DFT results

[PBEsol] Mg2BVO6 (R3, no. 146), -1.5% uniaxial strain along [11-20]: hole effective mass (harmonic mean over directions) = 2.262 m0, strain energy = 1.724 meV/atom, uniaxial stress (+ tensile, − compressive) = -3.782 GPa
[GFN1-xTB (tight binding)] ordered In0.25Ga0.75P0.75As0.25 (Cm, no. 8), -3% biaxial strain in the (001) plane: cell volume per atom = 22.6 Å^3/atom
[rev-vdW-DF2] NaAl2As2 (R-3m): mass per unit volume = 3.364 g/cm3, mean nearest-neighbour distance = 2.583 Å, length of lattice vector a = 3.933 Å, lattice constant c = 25.06 Å, mean distance between the aluminum site and the 3 closest atoms = 2.463 Å
[PBEsol] Eu3BaO4 (Pm-3m, no. 221): net magnetization = 2.61 μB per atom
[r2SCAN0] SnNiBr6 (R3, no. 146): computed bandgap energy = 3.73 eV
[SevenNet-l3i5+D3(BJ) (machine-learned potential)] HfAl6SrO12 (C2, no. 5): ΔHf = -3.01 eV per atom
[rev-vdW-DF2] Al2B2N3P (Pmm2), at 0.5 GPa (remark: doubtful): hole effective mass (harmonic mean over directions) = 0.972 m0
[rSCAN] TaW2Mo (P2/m): average DOS within approximately ±0.2 eV of the Fermi level = 0.353 states/eV per atom, mean carrier speed at the Fermi energy = 7.848 10⁵ m/s
[PBE+U] Zn2Cr3LiO8 (R-3m, no. 166): net magnetization = 0.50 μB per atom
[PET-OMat-S (machine-learned potential)] CoNiGeSi (Pmn21), -3.6% biaxial strain in the (001) plane, other dimensions held: strain energy = 42.87 meV/atom, average in-plane stress (tensile positive) = -16.41 GPa
[PBE] Nb2CN (P3m1), -1.5% biaxial strain in the (0001) plane: average DOS within approximately ±0.2 eV of the Fermi level = 0.627 states/eV per atom
[PBE] ordered Sc0.5In0.5N (R-3m, no. 166), at 2 GPa: lowest zone-center optical phonon frequency (negative if imaginary) = 128.5 cm-1, average high-frequency dielectric constant = 9.165, long-wavelength index of refraction (isotropic average) = 3.027, birefringence n∥ − n⊥ relative to the optic axis = -0.070
[r2SCAN] WMoN (R3m): average DOS within approximately ±0.2 eV of the Fermi level = 0.522 states/eV per atom, mean carrier speed at the Fermi energy = 4.008 10⁵ m/s
[PBE+D3(BJ)] SnZrS4 (P3m1, no. 156): length of lattice vector a = 3.648 Å, lattice constant c = 23.17 Å, mass per unit volume = 4.206 g/cm3, mean nearest-neighbour distance = 2.566 Å, minimum first-shell coordination distance d_min of Sn = 2.574 Å, longest Sn–X distance (X = first-shell neighbor) = 2.576 Å
[PBEsol] CoLiF4 (P2_1/c, no. 14) (remark: not the ground state): maximum site-projected spin moment = 3.102 μB [observed: ordered moment = 3.62 μB (for Co, at 2 K, by neutron diffraction, on a powder)]
[optB88-vdW] TaTiSn2O6 (Pmm2, no. 25), +1% biaxial strain in the (001) plane: computed bandgap energy = 0.00 eV